Calculated properties

We ran MACE-MPA-0 (machine-learned potential) on Sr2TiReO6 (space group Fm-3m, no. 225) and found that its formation energy is -2.7 eV per atom. When a freestanding sheet of TiSnSSe3 (uniaxially strained by +2% along a shortest lattice vector) is calculated with PBE, the uniaxial stress, positive in tension is 1.152 N/m. We ran r2SCAN+rVV10 on Bi3Se4 (space group R-3m) (+1.6% uniaxial strain along [1-100], other dimensions held) and found that its density of states within about 0.2 eV of the Fermi level is 0.357 states/eV per atom and its uniaxial stress, positive in tension is 0.956 GPa. When SrZrNi4P4 (space group C2/m, no. 12) is calculated with PBEsol, the formation energy is -0.9 eV per atom. We ran r²SCAN on Pb2HfSnO6 (space group Pmm2) and found that its volume is 14 Å³ per atom. When Ga6P4SbAs (space group Pm, no. 6) is calculated with PBEsol, the volume is 22 Å³ per atom. We ran LDA on Sr2MoCrO6 (space group P4/mmm) (+1% biaxial strain in the (001) plane) (remark: not the ground state; doubtful) and found that its energy relative to the unstrained cell is 2.469 meV/atom. We ran PBE+U on Li4FeAl3O8 (space group R-3m, no. 166) and found that its largest spin moment on one atom is 4.270 μB. We ran LDA on TiV2NbO8 (space group Cmmm) and found that its magnetic moment is 0.2 μB per atom. When MnCoC2O6 (space group R-3, no. 148) is calculated with PBE, the magnetic moment is 0.2 μB per atom. We ran PBEsol on MgHfN2 (space group I-42d, no. 122) and found that its volume is 14 Å³ per atom. We ran optB88-vdW on eta-Cu2In (space group P6_3/mmc, no. 194) (remark: doubtful: it includes the strain energy of another functional's geometry) and found that its formation energy is 0.1 eV per atom. In experiments on it, the formation enthalpy is -24 kJ/mol (η). We ran PBE on antiperovskite Cr3GaN (space group Pm-3m) (-1.2% biaxial strain in the (001) plane) (remark: without LO-TO splitting) and found that its highest zone-center phonon is 694 cm⁻¹. We ran PBEsol on Ag3SnP7 (space group P2_1/m, no. 11) and found that its hole mass (harmonic mean over directions) is 0.525 m_e. We ran PBEsol on RuBiO3 (space group Pm-3m, no. 221) and found that its magnetic moment is 0.2 μB per atom. When Mg3Hg3S5Se (space group P3m1) is calculated with r²SCAN, the formation energy is -0.9 eV per atom. We ran PBE0 on SeS2 (space group C2, no. 5) (-1% biaxial strain parallel to (010)) and found that its calculated smallest direct gap is 3.238 eV. When CdHg4S5 (space group I-4m2) is calculated with PBEsol, the lattice constant a is 4.154 Å, the lattice constant c is 29.24 Å, the density is 7.076 g/cm³ and the mean distance to the nearest neighbour is 2.538 Å. When wurtzite GaAs (space group P6_3mc, no. 186) (-1.2% biaxial strain parallel to (0001)) is calculated with PBE, the strain normal to the (0001) plane is 0.419 %. When TiSi3O8 (space group R3m, no. 160) is calculated with HSE06, the calculated band gap is 6.1 eV. We ran mBJ on Li2BiSbTe4 (space group Pmma, no. 51) and found that its calculated band gap is 0.0 eV. When SnSb2O6 (space group R3, no. 146) is calculated with PBEsol, the shear modulus (Hill average) is 19.24 GPa, the Young's modulus (Hill average) is 50.50 GPa, the elastic constant C11 is 72.89 GPa, the elastic constant C12 is 54.83 GPa and the elastic constant C13 is 2.70 GPa. When TaZn3 (space group Pm-3m, no. 221) is calculated with PET-OMAD-S (machine-learned potential), the volume is 14 Å³ per atom. We ran PET-OMat-S (machine-learned potential) on Cu2SnWO6 (space group R-3, no. 148) and found that its shear modulus (Hill average) is 79.01 GPa, its Young's modulus (Hill average) is 206.3 GPa, its Poisson's ratio (Hill average) is 0.305, its longitudinal speed of sound in a polycrystal is 6.081 km/s, its transverse speed of sound in a polycrystal is 3.218 km/s and its elastic Debye temperature is 475.3 K. When ordered Ba0.5Sr0.5TiO3 (space group Amm2, no. 38) ([010] axis strained uniaxially by +3%) is calculated with HSE06, the calculated band gap is 3.2 eV. Measurements on Ba0.5Sr0.5TiO3 (alloy, Pm-3m) find an optical gap of 3.2 eV (film, spin-coated at 8000 rpm on Si, annealed at 850 C, Tauc plot from reflectance). When BaAl2SnO6 (space group P4/mmm, no. 123) is calculated with PBE, the density is 6.058 g/cm³, the mean distance to the nearest neighbour is 2.035 Å, the lattice constant a is 3.855 Å, the lattice constant c is 7.487 Å and the mean distance from the Sn site to its 12 nearest neighbours is 2.596 Å. We ran revPBE on rutile HfO2 (space group P42/mnm) (remark: doubtful: it includes the strain energy of another functional's geometry) and found that its formation energy is -3.3 eV per atom. Experiment gives HfO2 (phase not stated) a formation enthalpy of -1140 kJ/mol (293 K). We ran MACE-MPA-0 (machine-learned potential) on ordered InAl0.5Ga0.5O3 (space group R3, no. 146) (+2.25% [1-100]/[0001] shear strain) and found that its energy relative to the unstrained cell is 1.259 meV/atom and its shear stress is 1.623 GPa. When In5ScN6 (space group P31m, no. 157) (in the unit cell of In5AlN6) is calculated with PET-OMat-S (machine-learned potential), the shear modulus (Hill average) is 51.31 GPa, the Young's modulus (Hill average) is 138.4 GPa, the elastic constant C11 is 224.8 GPa, the elastic constant C12 is 123.4 GPa, the elastic constant C13 is 112.9 GPa and the elastic constant C33 is 224.3 GPa. When ordered Sc0.25Al0.75N (space group Pm-3m, no. 221) is calculated with LDA, the hole mass (harmonic mean over directions) is 0.424 m_e. We ran PBEsol on 2H-CuInO2 (+3% [0001] uniaxial strain, lateral dimensions fixed) (remark: without LO-TO splitting) and found that its highest zone-center phonon is 648 cm⁻¹. Experiment gives unstrained CuInO2 (3-layer polytype, R-3m) a highest zone-centre phonon of 678 cm⁻¹ (powder, Raman). We ran WC on Au and found that its density of states within about 0.2 eV of the Fermi level is 0.296 states/eV per atom and its mean Fermi velocity is 13.08 10⁵ m/s.